DFT results

formula; space group; case; measured; method; formation energy [eV/atom]
V₉Os₃Ir₂B₂₂; P6̄m2; -; -; r²SCAN; -0.6
VRhGa2; R-3m; -; -; r²SCAN; -0.4
LaBiSnS₅; I4/mmm; -; -; r²SCAN+rVV10; -0.8
tungsten pentoxide; Cmcm; -; W2O5 (phase not stated): formation enthalpy -1402.6 kJ/mol (298 K); r²SCAN+U; -1.9
BaMo2(P2O7)2; C2/c; -; -; r²SCAN+U; -2.6
Fr2BiCu3F11; Cm; -; -; r²SCAN+U; -2.3
InTaF₈; C2; -; -; r²SCAN+rVV10; -3.2
SrY₃HfN₅; C2/c; -; -; r²SCAN; -1.8
BaFeCo₈Si₄; I4/mcm; -; -; r²SCAN; -0.2
Cd2Sc2O5; C2/m; -; -; r²SCAN; -2.7
TaMn₇Ni₈As₈; Pmm2; -; -; r²SCAN; -0.4
Fe₉F₃₁; P1; -; -; r²SCAN+U; -2.3
NaBaSb; P-62m; -; -; r²SCAN+rVV10; -1.1
Y2Ti3B2; P2/c; -; -; r²SCAN; -0.4
AlTiSe₃; Pnma; -; -; r²SCAN+rVV10; -1.2
GaNb3N6; Amm2; -; -; r²SCAN; -0.8
SrGa₂BiAs; R3̄m; -; -; r²SCAN+rVV10; -0.6
Fe₂SBr₂; Cmc2₁; -; -; r²SCAN+rVV10; -0.6
CeMnSe₃; Pnma; -; -; r²SCAN; -1.5
Sr2ZnGeS5; P21/c; -; -; r²SCAN; -1.5
Ir₂FeAl; Fm3̄m; -; -; r²SCAN; -0.6
FeGeTe₃; P2₁/m; -; -; r²SCAN+rVV10; 0.0
Rh3Si5; C2/m; no spin; -; r²SCAN; -0.6
zirconium ditelluride; P6₃/mmc; -; ZrTe2 (P-3m1): formation enthalpy -294.1 kJ/mol (powder, 298.15 K, fluorine combustion calorimetry); r²SCAN+rVV10; -0.9
NaZnBi₆; Amm2; -; -; r²SCAN; 0.0
Be₃Bi₂P₄; P2₁/m; -; -; r²SCAN+rVV10; -0.2
iron(II) oxide; C2/c; -; FeO (Fm-3m): formation enthalpy -272 kJ/mol (powder, tabulated thermochemical value); r²SCAN+U; -1.4
InVTe₃; P2₁/m; -; -; HSE06+D3; -0.5
Hf₂P₃; P6₃/mmc; ISPIN = 1; -; r²SCAN+rVV10; -1.0
BaY₂SnSe₆; P2₁/m; -; -; r²SCAN; -1.7
AuSn₂SiAs₃; P4/mmm; -; -; r²SCAN+rVV10; 0.2
CdAu₂SiTe₄; I4̄2m; -; -; r²SCAN+rVV10; -0.1